Q: What does Stillinger-Weber (force field) give for Zn4SeSTe2 (space group Aem2)?
A: The shear modulus (Hill average) is 33.47 GPa, the Young's modulus (Hill average) is 88.38 GPa, the Poisson's ratio (Hill average) is 0.321, the longitudinal speed of sound in a polycrystal is 4.915 km/s, the transverse speed of sound in a polycrystal is 2.526 km/s and the elastic Debye temperature is 288.6 K.

Task: estimate the MS0 result for TaSn4S7Se3 (space group P3m1).
Answer: density of states within about 0.4 eV of the Fermi level 0.156 states/eV per atom

Measurements on InSe (P63/mmc) find a band gap of 1.34 eV (as the energy of the lowest free exciton, at 17 K, by optical absorption, on a single crystal).
Q: What does PBEsol0 give for β-indium monoselenide (+1% biaxial strain in the (0001) plane)?
A: The calculated band gap is 1.4 eV.

Q: What does PBEsol give for URuB4 (space group Cmmm)?
A: The density of states within about 0.4 eV of the Fermi level is 0.923 states/eV per atom.